Calculated properties

orthorhombic AlGa2NP2 (#44) by PBEsol -> length of lattice vector a 3.616 Å, lattice parameter b 3.666 Å, c 15.02 Å, density ρ 4.044 g/cm³, avg. NN distance rNN 2.159 Å, minimum interatomic distance 1.990 Å
trigonal As2CaZn2 (#164), Sb replacing Zn, 1 of 12 replaced by r²SCAN -> length of lattice vector a 4.183 Å, c 7.137 Å, average distance from the dopant site to its 4 nearest neighbors 2.850 Å, volume change per atom 3.755 %
cubic Ni3Sc (#221), Co replacing Ni, with 4.17% cobalt by PBEsol -> length of lattice vector a 3.653 Å, average distance from the dopant site to its 12 nearest neighbors 2.581 Å, volume change per atom -0.108 %
rhombohedral Ag3BrS (#146) by r²SCAN -> length of lattice vector a 6.764 Å, c 8.466 Å
trigonal TiYZr2 (#156) by PBE -> length of lattice vector a 3.257 Å, c 30.98 Å
monoclinic GeSSeSn (#6) by r2SCAN+rVV10 -> length of lattice vector a 4.515 Å, lattice parameter b 3.875 Å, c 11.12 Å
rhombohedral ordered Si0.5Ge0.4Sn0.1 (#160), Sb replacing Ge (next to 4 Si), with 25% antimony by r²SCAN -> length of lattice vector a 4.032 Å, c 50.40 Å, average distance from the dopant site to its 4 nearest neighbors 2.624 Å, volume change per atom 5.464 %
tetragonal Ag2As3CsIn2 (#115), with -0.75% equibiaxial strain applied parallel to (001) by PBEsol -> length of lattice vector a 4.381 Å, c 10.77 Å
bütschliite C2CaK2O6 by r²SCAN -> length of lattice vector a 5.394 Å, c 17.98 Å [observed: a = 5.38, c = 18.12 Å (X-ray diffraction)]
tetragonal Cr2MnS4 (#141) by PBEsol -> length of lattice vector a 6.973 Å, c 9.850 Å
trigonal F6Rb2Sn (#164) by PBE -> length of lattice vector a 6.181 Å, c 4.955 Å, density ρ 4.088 g/cm³, avg. NN distance rNN 2.227 Å, minimum interatomic distance 2.000 Å
orthorhombic KNaNbO6Ta (#47), Ti replacing Nb, 1 of 4 replaced by PBEsol -> length of lattice vector a 3.959 Å, lattice parameter b 5.597 Å, c 5.604 Å, average distance from the dopant site to its 6 nearest neighbors 1.975 Å, volume change per atom -0.555 %